Simulation summary

HgZnSe$_{2}$ in No. 156 by B3PW91 => calculated band gap 0.93 eV
GeSiO$_{4}$ in No. 82 by optB88-vdW => shear modulus (Hill average) 22.93 GPa, Young's modulus (Hill average) 56.65 GPa, elastic constant C11 66.98 GPa, elastic constant C12 -2.27 GPa, elastic constant C13 37.18 GPa
Ba2BiNbO6 in Pmm2 by PBE0@PBE => calculated smallest direct gap 4.077 eV [experimental value: Ba2BiNbO6 (double perovskite, R-3): smallest direct gap 3.24 eV (film, UV-vis transmission and reflection)]
Nb$_{2}$Co$_{2}$CuAg in No. 51 by r²SCAN+rVV10 => density of states within about 0.4 eV of the Fermi level 0.954 states/eV per atom, spin polarisation near the Fermi level -0.49 %, largest spin moment on one atom 1.665 μB
Re$_{3}$Co$_{3}$Pt$_{2}$ in No. 38 by WC => calculated band gap 0.00 eV
SnSSe in No. 8, Cm order with 50% unlike pairs by PBE0 => calculated band gap 2.07 eV [experimental value: SnSSe (alloy, P-3m1): band gap 1.59 eV (nanostructure, diffuse reflectance)]
face-centered cubic rhodium by DFT (r2SCAN) => density of states within about 0.2 eV of the Fermi level 1.256 states/eV per atom, mean Fermi velocity 6.328 10⁵ m/s, shear modulus (Hill average) 165.9 GPa, Young's modulus (Hill average) 416.4 GPa, elastic constant C11 451.6 GPa, elastic constant C12 199.0 GPa [experimental value: shear modulus 147 GPa (fcc, 298 K, annealed), Young's modulus 386 GPa (fcc), C11 413 GPa (single crystal), C12 194 GPa (fcc, 300 K)]
RuCo$_{3}$Si$_{8}$ in No. 166 by DFT (PBEsol) => volume 13.0 Å³ per atom
Cd4SSe2Te in Pm by PET-MAD-S 1.6 (machine-learned potential) => shear modulus (Hill average) 13.57 GPa, Young's modulus (Hill average) 37.11 GPa
Co$_{3}$Ag in No. 44, +3% shear strain between [001] and [010] by MACE-MPA-0 (machine-learned potential) => energy relative to the unstrained cell 0.452 meV/atom, shear stress 0.424 GPa
ZnSnO$_{2}$ in No. 99 by PBE+D3(BJ) => lowest optical phonon at the zone centre (negative if imaginary) 144.5 cm⁻¹, mean electronic relative permittivity 6.164, long-wavelength refractive index (mean over directions) 2.483
magnesium metavanadate in No. 12, at 10 GPa by WC => mean electron mass 2.16 electron masses
InAgO in P4/mmm by DFT (PBEsol) => volume 17.0 Å³ per atom
Co$_{2}$TeS$_{2}$O$_{8}$ in No. 15 by DFT (r2SCAN) => calculated gap between filled and empty bands at the mesh's k-points, which can be wider than the band gap (0 if under 0.1 eV) 1.94 eV
Ge$_{5}$SiN$_{8}$ in No. 82 by LAK (remark: doubtful: it includes the strain energy of another functional's geometry) => energy of formation -0.26 eV per atom
chalcopyrite zinc silicon arsenide, -2% biaxial strain in the (100) plane by PBEsol+U => hole mass (harmonic mean over directions) 0.171 m_e, energy relative to the unstrained cell 6.711 meV/atom, mean in-plane stress, positive in tension -2.538 GPa
Na$_{2}$BiNbO$_{6}$ in No. 146 by DFT (LDA) => mean electron mass 0.51 electron masses
ordered CdTe$_{0.25}$Se$_{0.25}$S$_{0.5}$ in Cm by DFT (r2SCAN) => density 5.232 g/cm³, mean distance to the nearest neighbour 2.604 Å, lattice constant a 15.96 Å, lattice constant b 4.337 Å, lattice constant c 7.474 Å, β of the conventional cell 117.9 °
CaSnO$_{2}$ in No. 99 by rev-vdW-DF2 (remark: doubtful) => hole mass (harmonic mean over directions) 1.087 m_e
rhombohedral perovskite lanthanum gallate, started as R-3c by revPBE (remark: doubtful: it includes the strain energy of another functional's geometry) => energy of formation -2.49 eV per atom
scandium niobate in No. 115 by B3LYP => calculated smallest direct gap 3.884 eV [experimental value: ScNbO4 (P2/c): optical gap 4.8 eV (from a fit with excitons, not a Tauc plot, at room temperature, by diffuse reflectance, on a powder)]
CsVBr$_{3}$ in No. 194, +4.5% biaxial strain in the (10-10) plane, other dimensions held by DFT (PBEsol) (remark: not the ground state) => net moment 0.60 μB per atom
Bi$_{4}$Se$_{3}$ in No. 166 by DFT (PBEsol) => volume 29.6 Å³ per atom [experimental value: volume 30.08 Å³/atom (diffraction)]
InSbSTe$_{2}$ in No. 160 by PET-OMat-S+D3(BJ) (machine-learned potential) => energy of formation -0.23 eV per atom